First-principles data

With r²SCAN, we obtain for LaTa7W2 (space group P4/nmm) a net spin moment of 0.0 μ_B/atom.
In the lab, BaYAgTe3 (Cmcm) shows a volume of 31.42 Å³/atom (diffraction). With r2SCAN+rVV10, we obtain for BaYAgTe3 (space group Cmcm) a V/N of 32 Å³ per atom.
Calculations on orthorhombic NaGaIBr (space group Cmcm) with r2SCAN+rVV10 yield a theoretical bandgap of 2.2 eV.
With r²SCAN, we obtain for orthorhombic ordered Ba0.5Ca0.5Pt (space group Pmmn) a net spin moment of 0.0 μ_B/atom.